First-principles data

At the rev-vdW-DF2 level, Mg3I5Cl (P31m) shows a CBM effective mass of 0.26 m₀.

According to r2SCAN, MgCd4HgSeS5 (Cm) has a volume of 25.7 A^3/atom.

At the PBEsol level, a neutral vacant Au site (Va_Au) in CsCl-type AuMg (Au-rich case, periodic cell with 32 atoms) shows a formation enthalpy of 1.14 eV.

According to PBE, the (010) surface of TiMo2 (Fmmm) (9.1 Å film) has a mean nearest-neighbour (NN) spacing of 2.687 Å, a separation of the film's two opposite outermost atomic planes of 6.869 Å and a smallest interatomic separation of 2.639 Å.

According to r2SCAN, YSc3InN5(010) surface (Imm2) (6.9-Å-thick slab) has a CBM depth below vacuum of 2.74 eV.

At the PBE level, In2NP (R3m) shows an electronic DOS in a window of about ±0.4 eV centered on the Fermi energy of 0.110 states/eV per atom.

At the PBEsol level, NaScSTe (R3m) (remark: without LO-TO splitting) shows a maximum zone-center phonon frequency (no LO-TO splitting) of 295 1/cm.

According to PBE, Ga7As3PSb3 (P1) has a G_VRH of 34.40 GPa, a Hill-averaged Young's modulus of 84.68 GPa, a frequency of the highest optical mode at Γ in the computed cell of 321.1 1/cm, an excess enthalpy over a mechanical mixture of R3 Ga7As4Sb3 and R3 Ga7P4Sb3 of 1.348 meV atom⁻¹, a Hill-averaged Poisson ratio of 0.231 and a Vickers hardness (empirical model) of 5.194 GPa.

At the r2SCAN+rVV10 level, a 2D slab of TaWS2Se2 (Pm) (1L nanosheet) (remark: doubtful) shows an E_vac − EF of 5.64 eV.

According to PBE, Ag substituting for Zn (site 5 of 5) in MgZn5O6 (Cm) (1 in 15) has a net spin magnetic moment per cell of 1 μB and a largest single-site spin moment (m_max) of 0.249 μB.

According to PBEsol, a neutral Y vacancy in LaYSi (I4/mmm) (30-atom cell, from the pure elements) has a formation enthalpy of 0.44 eV.

At the r2SCAN level, MoN(10-10) surface (P63/mmc) (12.4-Å-thick slab) shows an E_vac − EF of 4.80 eV. Measurements on MoN (phase not stated) find a work function of 5.33 eV (capacitor top electrode material).

According to LDA, a neutral vacant Hg site (Va_Hg) in Li2HgI4 (P-42m) (cell size N_atoms = 28) has a net spin magnetic moment per cell of 2 μB and a largest single-site spin moment (m_max) of 0.461 μB.

At the r2SCAN level, cubic SrSi2 shows a cell length a of 6.543 Å. In experiments on it, a = 6.535 Å (diffraction).

At the PBEsol+D3 level, a 2D slab of ordered GaTe0.5Se0.5 (R3m) (1L nanosheet) (remark: doubtful: it includes the strain energy of another functional's geometry) shows a ΔHf of -0.36 eV per atom.

At the r2SCAN level, ordered AlSb0.75As0.25 (P-43m) shows a volume of 27.8 A^3/atom.

At the r2SCAN level, Co4Cu(001) surface (Immm) (6.1-Å-thick slab) shows an electronic DOS in a window of about ±0.2 eV centered on the Fermi energy of 0.826 states/eV per atom, a DOS spin polarization near EF of -67.44 % and a largest single-site spin moment (m_max) of 1.930 μB.

At the rev-vdW-DF2 level, a 2D slab of PtZnO2 (P4/nmm) (2-layer) (remark: doubtful) shows a mh* (harmonic average over directions) of 1.385 m₀.

According to PBEsol, a neutral vacant N site (Va_N) (next to 6 Nb) in TaNbCN (P3m1) (cell size N_atoms = 32) has an average outward relaxation of the first-neighbor shell around the defect of -0.021 Å and a maximum atomic displacement in the host lattice of 0.037 Å.

At the r2SCAN level, an O-for-Cl substitution (O_Cl) in Ca3AsCl3 (Pm-3m) (1 in every 12 substituted) (remark: doubtful: the moment doesn't fit the electron count, so bands are partly filled on this k-mesh) shows a theoretical width of the largest electronic gap close to EF of 2.352 eV and a theoretical occupied-unoccupied gap of 0.000 eV.

At the r2SCAN level, a Ge-for-Bi substitution (Ge_Bi) in a sheet of SnBiSbSe4 (1 in every 4 substituted) shows a cell length a of 4.104 Å, a thickness d from the bottommost to the topmost atom of 10.48 Å, an average distance from the impurity site to the 6 nearest atoms of 2.899 Å and a change in the in-plane area per atom of -1.475 %.

According to LDA, TaWMo (Fmm2) (remark: doubtful: it includes the strain energy of another functional's geometry) has a ΔHf of -0.06 eV per atom.

According to optB88-vdW, a Pb-for-Bi substitution (Pb_Bi) (site 2 of 2) in SnBi4Te7 (P-3m1) (dopant: Pb, 25%) has a theoretical width of the largest electronic gap close to EF of 0.253 eV and a theoretical occupied-unoccupied gap of 0.000 eV.

At the r2SCAN level, KNaLi6Pb2O8 (P1) shows a ⟨ε∞⟩ of 3.599 and a directionally averaged long-wavelength refractive index of 1.897.

According to PBE, La3LuO6(11-20) surface (P3m1) (7.7-Å-thick slab) has an ionization energy of 4.10 eV.

According to PBE, PbCaO2 (Pmma) has a cell length a of 4.916 Å, a b of 4.993 Å, a lattice parameter c of 5.466 Å, a mass per unit volume of 6.914 g/cm3, a mean nearest-neighbour (NN) spacing of 2.320 Å and a smallest interatomic separation of 2.281 Å.

According to r2SCAN, ordered Sc0.5In0.5N (R3m) has a volume of 15.0 A^3/atom.

According to PBE0, GaP (P3m1) has a theoretical width of the largest electronic gap close to EF of 2.963 eV and a theoretical occupied-unoccupied gap of 2.963 eV. When GaP (F-43m) is measured, the band gap is 2.2 eV (p-type).

At the LAK level, Sb4SeTe5 (C2/m) (remark: doubtful: it includes the strain energy of another functional's geometry) shows a ΔHf of -0.05 eV per atom.

At the LDA level, zinc-blende ZnTe(110) surface (13.1-Å-thick slab) shows a theoretical Eg of 1.83 eV. Measurements on bulk ZnTe (F-43m) find a band gap of 2.39 eV (2 K).

At the PBEsol level, a neutral Zn vacancy in wurtzite ZnS (P63mc) (36-atom cell, Zn-rich) shows a formation enthalpy of 4.09 eV.

According to PBE, In2GaAl3P6 (P31m) has a mh* (harmonic average over directions) of 0.300 m₀ and an excess enthalpy over a mechanical mixture of P3m1 InAlP2 and P3m1 GaAlP2 of -4.184 meV atom⁻¹.